Calculations on CoNi4Si10 (R-3m) (+2.4% biaxial strain in the (0001) plane, other dimensions held) with BLYP yield a density of electronic states g(E) within roughly 0.4 eV on either side of the Fermi level of 0.242 states/eV per atom.

With PBE, we obtain for Ti2Mo2C3Si (P63/mmc) (-2.4% biaxial strain in the (0001) plane) a calculated band gap of 0.00 eV.

Calculations on B2 AlRu (Pm-3m) with PET-OMat-S (machine-learned potential) (remark: without LO-TO splitting) yield a highest Γ-point phonon frequency of 305 cm-1.

Calculations on Br1 Cd1 Sb1 Sn1 (Pmmn, #59) (-0.75% [010] uniaxial strain) with PBEsol yield a maximum distance from Cd to its first-shell neighbors of 2.989 angstrom and an average transverse strain of 0.286 %.

Calculations on S1 Se2 V2 (P3̄m1, #164) (pressure: 4 GPa) with PBE+D3(BJ) yield an a of 3.182 angstrom, a unit cell dimension c of 9.902 angstrom, a mass density of 5.583 g/cm^3, a ⟨d_NN⟩ of 2.227 angstrom, a minimum first-shell distance around S of 2.120 angstrom and a maximum distance from S to its first-shell neighbors of 2.120 angstrom.

Calculations on zinc blende mercury telluride (pressure: 4 GPa) with PBEsol yield a cell volume per atom of 32.2 Å³ per atom. As measured, HgTe (F-43m) at ambient pressure has a volume of 33.50 Å³/atom (diffraction).

With PBEsol, we obtain for TiSi (Cmmm) (+4.5% biaxial strain in the (010) plane) (remark: without LO-TO splitting) a highest Γ-point phonon frequency of 328 cm-1.

Calculations on Si4 Ta1 Ti3 (Pmmm, #47) with WC yield an E_f of -0.53 eV/atom.

With PBE+D4, we obtain for a 2D form of Sb₂S₃ (antimony trisulfide) (uniaxial strain ε_xx = +0.8%, x ∥ shortest lattice vector) an energy difference ΔE with respect to the unstrained lattice of 0.400 meV/atom and a 2D uniaxial stress σ (positive in tension) of 0.596 N/m.

Calculations on RbNaH2O2 (Pm) with SevenNet-0 (machine-learned potential) (remark: without LO-TO splitting) yield a highest Γ-point phonon frequency of 3775 cm-1.

With HSE06@PBE, we obtain for zinc blende SiGe (pressure: 1 GPa) a calculated smallest valence-to-conduction band gap at the same k-point of 2.903 eV.

Calculations on In3Al3N5P (P3m1) (+1.5% biaxial strain in the (0001) plane) with r2SCAN+rVV10 yield a cell volume per atom of 14.6 Å³ per atom.

With LDA, we obtain for Cl3 Fe1 Rb1 (P6₃/mmc, #194) (+1% (0001) biaxial strain) a calculated band gap of 0.00 eV.

Calculations on wurtzite lithium iodide ((0001)-plane biaxial strain: -2.25%, cell clamped out of plane) with PBE+D3 yield a directional harmonic mean hole mass ⟨1/m_h*⟩⁻¹ of 0.910 m_0.

With SevenNet-0+D3(BJ) (machine-learned potential), we obtain for S1 Se1 W1 (P3̄m1, #164) (+2% [112̄0] uniaxial strain) an energy difference ΔE with respect to the unstrained lattice of 2.620 meV/atom and a longitudinal stress in uniaxial tension (+) or compression (−) of 2.254 GPa.

Calculations on B5 N6 Sc1 (P3m1, #156) (lattice fixed to that of AlB₅N₆) with r2SCAN+D3(BJ) yield a ⟨d_NN⟩ of 1.543 angstrom and an average Sc-site bond length (3 nearest neighbors) of 1.883 angstrom.